With DFT-LDA, we obtain for SnPtS4 (space group #10) a computed bandgap energy of 0.58 eV. Calculations on a sheet of Sc4SeS5 with HSE06 hybrid DFT (remark: doubtful) yield an ionization energy of 7.12 eV. Calculations on orthorhombic nickel germanide (space group #62) with PET-OMat-S (machine-learned potential) yield a cell volume per atom of 13.6 Å3/atom. Experimentally, it has a volume of 13.40 Å³/atom (diffraction). Calculations on Be2Cd4ZnHgSe8 (space group #8) with PW91 (remark: doubtful: it includes the strain energy of another functional's geometry) yield a ΔE_f of -0.58 eV atom⁻¹. With GGA-PBEsol, we obtain for Cd2Zn3S4Se (space group #160) a lattice parameter along the a axis of 3.947 Å, a c lattice constant of 48.86 Å, a theoretical density of 4.748 g/cm³, a ⟨d_NN⟩ of 2.390 Å and a smallest interatomic separation of 2.311 Å. With GGA-PBEsol, we obtain for Cd at the In position (CdIn) (site 2 of 2) in c-indium(III) oxide (1 in 16) a lattice parameter along the a axis of 10.19 Å, an average nearest-neighbor distance at the 6-coordinate dopant site of 2.259 Å and a volumetric strain based on volume per atom of 0.485 %. With rev-vdW-DF2, we obtain for a nanosheet of CoBi2Se4 (space group #166) (1 layer) a ⟨d_NN⟩ of 2.701 Å, a distance between the outermost atomic planes of 9.886 Å and a lattice parameter along the a axis of 3.935 Å. Calculations on Zr3NbW2N6 (space group #8) with MACE-MPA-0 (machine-learned potential) yield a cell volume per atom of 11.6 Å3/atom. Calculations on the (11-20) surface plane of Zn5SSe2Te2 (space group #160) (8.1 Å film) with GGA-PBEsol yield a ⟨d_NN⟩ of 2.417 Å, a geometric slab thickness excluding atomic radii of 7.078 Å and a smallest interatomic separation of 2.255 Å. With GGA-PBE, we obtain for the (1 1 0) surface plane of CuAu-type NiPt (5.8 Å film) a ⟨d_NN⟩ of 2.599 Å, a geometric slab thickness excluding atomic radii of 3.773 Å and a smallest interatomic separation of 2.582 Å. With PET-MAD-S 1.6 (machine-learned potential), we obtain for Heusler LiAg2Sn a cell volume per atom of 18.1 Å3/atom. Experimentally, it has a volume of 17.90 Å³/atom (293 K, diffraction). With GGA-PBE, we obtain for a neutral Se-on-Mg antisite in MgZn2S2Se (space group P3m1) (under +1.5% of biaxial strain in the (0001) plane (on the ordered crystal's own axes), 24-atom cell, from the pure elements) an E_form of 4.50 eV. Calculations on the (1 1 0) surface plane of L10 NiCu (14.2 Å film) with DFT-LDA yield a computed bandgap energy of 0.00 eV. With r2SCAN meta-GGA, we obtain for Cs4Sb3AsP2 (space group #8) (remark: doubtful: it includes the strain energy of another functional's geometry) a ΔE_f of -0.51 eV atom⁻¹. Calculations on a sheet of In2Ga2Se3Te (space group Pm) (1 layer) with PBE+D3(BJ) yield a computed bandgap energy of 1.17 eV. With r2SCAN+SOC, we obtain for the (11-20) surface plane of ZrWC2 (space group #187) (9.3 Å film) (remark: doubtful: it includes the strain energy of another functional's geometry) a surface energy per unit area of 3.38 J/m^2.